Simulation summary

- Sr2V(BO3)2 [R-3m]: r2SCAN+U formation energy -2.9 eV per atom
- Ni12GeSi3 [P4/mmm]: r²SCAN Im ε_inter at ħω = 3 eV 9.4, Im ε_inter at ħω = 5 eV 7.6
- Nb3WS6 [P6_322]: r²SCAN G 81.9 GPa, modulus of elasticity 199 GPa, negative ratio of transverse to axial strain 0.22, ρ 6.12 g/cm^3, K 118 GPa, universal anisotropy index A^U 0.07
- In3SeBr7 [P3m1]: r2SCAN+rVV10 shifted to the HSE06 gap refractive index n (λ → ∞) 2.13, electronic contribution to the dielectric constant 4.53, index of refraction at 589 nm 2.22, double refraction at long wavelengths 0.034, birefringence Δn at 589 nm 0.035, V-number 15
- BaRhIrGe2 [I-4m2]: r²SCAN Im ε_inter at ħω = 3 eV 11, Im ε_inter at ħω = 5 eV 5.7
- Hf2NbMn [P4/mmm]: r²SCAN real permittivity ε′ at 633 nm -6.4, imaginary dielectric function ε2(633 nm) 15
- CuFeF6 [Fm-3m]: r2SCAN+U bulk modulus 116 GPa
- Ca4Cu3Si [Pmm2]: r²SCAN mean Bader charge on calcium atoms 1.31 e, mean Bader charge on copper atoms -1.26 e, mean Bader charge on silicon atoms -1.47 e
- BaCo2AsP [I4mm]: r²SCAN unscreened Drude ħω_p 4.01 eV, lowest unscreened intraband plasma energy over electric-field directions 2.37 eV, energy of the lowest-lying plasmon 12.82 eV, solar-weighted absorptance of an optically thick sample 52 %, fraction of daylight transmitted by a 10-nm-thick film 41 %, width of the hyperbolic frequency range 0.00 eV
- Ti3Fe4Zn [P4/mmm]: r²SCAN Im ε_inter at ħω = 3 eV 17, Im ε_inter at ħω = 5 eV 8.1
- Nd3FeGaSe7 [P63]: r²SCAN maximum sphere-projected spin moment ms without 4f moments 3.39 μ_B, mean spin splitting ⟨ΔEs⟩ of the filled bands (topmost 1 eV) 0.023 eV, splitting between spin-up and spin-down bands averaged over the bottom 1 eV of empty states 0.011 eV, stabilization energy of the best altermagnetic state over the best competing magnetic state -0.1 meV per magnetic atom
- BaTiS3 [Pnma]: r2SCAN shifted to the HSE06 gap real part of the refractive index for E ∥ a at 589 nm 3.85, refractive index n along [010] at λ = 589 nm 3.91, refractive index nc at 589 nm 3.84 [experiment: BaTiS3 (P63/mmc): refractive index 2.61 (in the basal plane, polarised FTIR with ellipsometry), refractive index 3.37 (along c, polarised FTIR with ellipsometry)]
- Ti5TaC3 [C2/m]: r²SCAN elastic constant C46 13.2 GPa
- Th2N3H [P3m1]: r²SCAN convex hull distance ΔE_hull 24 meV atom⁻¹, energy of cohesion 6.27 eV per atom, ρ 9.80 g/cm^3, formation energy per atom including spin-orbit coupling -1.499 eV per atom [experiment: Th2N3H (monoclinic): density 9.88 g/cm³ (powder, directly measured, not X-ray)]
- C28H18Br4CoF2N2O2 [C2]: r2SCAN+rVV10 shifted to the HSE06 gap refractive index n (λ → ∞) 1.82, electronic contribution to the dielectric constant 3.32, index of refraction at 589 nm 1.87, double refraction at long wavelengths 0.271, birefringence Δn at 589 nm 0.308, V-number 20
- Ag2Al2GeO6 [C2/m]: r²SCAN bulk modulus 137 GPa
- BaMn2(PO4)2 [C2]: r2SCAN+U ⟨V_Bader⟩(Ba) 25.4 Å^3, ⟨V_Bader⟩(Mn) 12.2 Å^3, ⟨V_Bader⟩(P) 2.8 Å^3, ⟨V_Bader⟩(O) 17.1 Å^3
- MgNiRh2B [P4/mmm]: r²SCAN Im ε_inter at ħω = 3 eV 11, Im ε_inter at ħω = 5 eV 5.4
- Rb3YSc2Se6 [C2/m]: r2SCAN+rVV10 ⟨V_Bader⟩(Rb) 27.4 Å^3, ⟨V_Bader⟩(Y) 15.2 Å^3, ⟨V_Bader⟩(Sc) 11.1 Å^3, ⟨V_Bader⟩(Se) 36.4 Å^3
- Cs2TlMoBr6 [Fm-3m]: r2SCAN+U+rVV10 shifted to the HSE06 gap refractive index n (λ → ∞) 1.99, electronic contribution to the dielectric constant 3.95, index of refraction at 589 nm 2.10, V-number 11, optical absorption edge at 1 μm⁻¹ (direct transitions only) 3.38 eV, theoretical excess of the optical onset over the energy gap 0.02 eV
- CsGdP4O12 [P2_1/c]: r²SCAN me* (DOS) 43 m₀, Nc at 300 K 7.1e+21 cm^-3, splitting between the lowest CB and the next like-spin CB 0.00 eV, spin splitting between the conduction band edges 1.08 eV, hole mass 27 m₀, hole density-of-states effective mass 13 m₀
- Rb4KCu3F12 [I4/mmm]: r²SCAN effective mass of holes in the a–b plane 0.96 m₀, hole mass parallel to the c-axis 3.0 m₀
- Sc2Cu4Ga3 [Cmce]: r²SCAN ⟨V_Bader⟩(Sc) 11.7 Å^3, ⟨V_Bader⟩(Cu) 15.8 Å^3, ⟨V_Bader⟩(Ga) 16.6 Å^3
- AgBO2 [C2/c]: r2SCAN+rVV10 shifted to the HSE06 gap refractive index at 589 nm nearly normal to the bc plane 1.88, refractive index n along [010] at λ = 589 nm 1.90, principal index of refraction at λ = 589 nm with vibration direction 8° from c 1.93